First-principles data

crystal & space group & system & method & remark & result & measured \\
\hline
WReS$_{2}$Se$_{2}$ & P$\bar{6}$m2, no. 187 & - & rev-vdW-DF2 & - & volume 18.8 Å^3/atom & - \\
AgReO$_{4}$ & I4$_{1}$/a, no. 88 & - & PBEsol+U & - & computed minimum direct band gap 1.912 eV & - \\
MgAl & R$\bar{3}$m, no. 166 & -2% uniaxial strain along [1-100] & PET-OMat-S (machine-learned potential) & - & lowest zone-center optical phonon frequency (negative if imaginary) 141.2 cm⁻¹ & - \\
AgInBi & Imm2 & +1% uniaxial strain along [010] & PET-OMat-S (machine-learned potential) & - & volume 25.7 Å^3/atom & - \\
MnPtSn & P4$_{2}$/mmc, no. 131 & - & r²SCAN & - & volume 20.3 Å^3/atom & MnPtSn (F-43m): volume 20.47 Å³/atom (diffraction) \\
SnSi$_{3}$Ge$_{4}$ & Pmm2, no. 25 & +2% biaxial strain in the (001) plane & PBE & - & lowest zone-center optical phonon frequency (negative if imaginary) 61.09 cm⁻¹ & - \\
cristobalite-type BPO$_{4}$ & I$\bar{4}$, no. 82 & +0.5% uniaxial strain along [100] & r²SCAN & doubtful & shortest center-to-vertex distance in the P coordination polyhedron 1.527 Å; first-shell P bond distance (max.) 1.527 Å & - \\
Mo3ReS8 & Pmm2 & +0.5% uniaxial strain along [010] & PBE+D3(BJ) & - & unit cell dimension a 3.134 Å; unit-cell edge length b 12.10 Å; c lattice constant 5.450 Å; theoretical density 5.868 g/cc; mean nearest-neighbor separation 2.393 Å; shortest center-to-vertex distance in the Mo coordination polyhedron 2.398 Å & - \\
CaHfO3 & Pm-3m & on the lattice of CaTiO3 & PBEsol & - & conduction-band effective mass 0.43 m_e & - \\
Hf2Ti2CN3 & Cm & +1.6% biaxial strain in the (001) plane, other dimensions held & revTPSS & - & density of electronic states g(E) within roughly 0.2 eV on either side of the Fermi level 0.366 states/eV per atom & - \\
ilmenite-type MnSnO$_{3}$ & - & -1.5% biaxial strain in the (0001) plane & PBE & - & highest spin magnetic moment among all atomic sites 4.425 Bohr magnetons; ΔE vs. the undeformed cell 5.364 meV/atom; average in-plane normal stress (+ tensile, − compressive) -4.348 GPa & - \\
Ba$_{2}$HfSi$_{2}$O$_{8}$ & P4bm, no. 100 & - & MACE-MPA-0 (machine-learned potential) & - & lowest zone-center optical phonon frequency (negative if imaginary) 29.67 cm⁻¹ & - \\
IrCuAl & F$\bar{4}$3m, no. 216 & - & LDA & - & lowest zone-center optical phonon frequency (negative if imaginary) 193.1 cm⁻¹ & - \\
In4GaP5 & Imm2 & - & HSE06@PBE & - & computed minimum direct band gap 1.476 eV & Ga0.2In0.8P (alloy, F-43m): band gap 1.54 eV (single crystal, 300 K, direct, absorption) \\
AsGaS2Te & #44 & same cell size and shape as SbGaS2Te & LDA & doubtful: the gap is so narrow that the bands may be crossed or inverted & computed minimum direct band gap 0.103 eV & - \\
GeTe & Ibam & - & HSE06 & - & computed energy band gap 0.39 eV & GeTe (R3m): optical gap 0.5 eV \\
antifluorite Mg$_{2}$Ge & Fm$\bar{3}$m, no. 225 & - & HSE06@PBE & - & computed minimum direct band gap 1.709 eV & smallest direct gap 1.64 eV \\
Ta4MoC5 & R-3m & - & PBEsol & - & density of electronic states g(E) within roughly 0.2 eV on either side of the Fermi level 0.359 states/eV per atom & - \\
Pt4Ni2CuAgAl8 & Imm2 & +3% biaxial strain in the (001) plane & PBE & - & volume 14.4 Å^3/atom & - \\
SnGe$_{2}$TeS$_{2}$Se$_{3}$ & - & ultrathin sheet & PBE & - & computed energy band gap 0.00 eV & - \\
pyrochlore Pb$_{2}$Ta$_{2}$O$_{7}$ & - & - & PBE & - & theoretical density 9.322 g/cc; mean nearest-neighbor separation 2.106 Å; unit cell dimension a 10.82 Å; mean distance between the tantalum site and the 6 closest atoms 2.018 Å & - \\
cubic SrZrO$_{3}$ & Pm$\bar{3}$m, no. 221 & at 5 GPa & PBEsol & - & volume 13.7 Å^3/atom & SrZrO3 (Pnma) at ambient pressure: volume 13.79 Å³/atom (diffraction) \\
SiGe & C2/c, no. 15 & at 1.5 GPa & PBE & doubtful & conduction-band effective mass 0.27 m_e & - \\
CaZrNi6Si4 & P6/mmm & - & MACE-MPA-0 (machine-learned potential) & - & G$_{Hill}$ 80.73 GPa; E$_{Hill}$ 201.9 GPa; elastic modulus C$_{11}$ 221.0 GPa; elastic modulus C$_{12}$ 70.80 GPa; elastic modulus C$_{13}$ 88.32 GPa; elastic modulus C$_{33}$ 292.3 GPa & - \\
CuO & P63/mmc & at 4.5 GPa & TPSS & - & computed energy band gap 0.00 eV & - \\
wurtzite AlP & P63mc & - & PBE & - & computed minimum direct band gap 2.370 eV & AlP (zincblende, F-43m): smallest direct gap 3.62 eV (298 K) \\
Al$_{2}$AsP & P3m1, no. 156 & +3% biaxial strain in the (10-10) plane & GFN1-xTB (tight binding) & - & ΔE vs. the undeformed cell 14.92 meV/atom; average in-plane normal stress (+ tensile, − compressive) 3.552 GPa & - \\
GaScN$_{2}$ & P4/mmm, no. 123 & - & PBE & - & unit cell dimension a 3.116 Å; c lattice constant 4.440 Å; theoretical density 5.498 g/cc; mean nearest-neighbor separation 2.203 Å & - \\
ilmenite LiNbO$_{3}$ & - & +1.2% biaxial strain in the (10-10) plane & PET-OMAD-S (machine-learned potential) & - & ΔE vs. the undeformed cell 1.329 meV/atom; average in-plane normal stress (+ tensile, − compressive) 1.564 GPa & - \\
Mo$_{3}$CrN$_{4}$ & P2/m, no. 10 & - & PBEsol & doubtful & volume 9.4 Å^3/atom & - \\
Cs$_{2}$InAlH$_{6}$ & Fm$\bar{3}$m, no. 225 & - & PBEsol & - & enthalpy of formation -0.14 eV atom⁻¹ & - \\
Y$_{2}$BiSbO$_{7}$ & Imma, no. 74 & - & PBE & - & enthalpy of formation -2.32 eV atom⁻¹ & - \\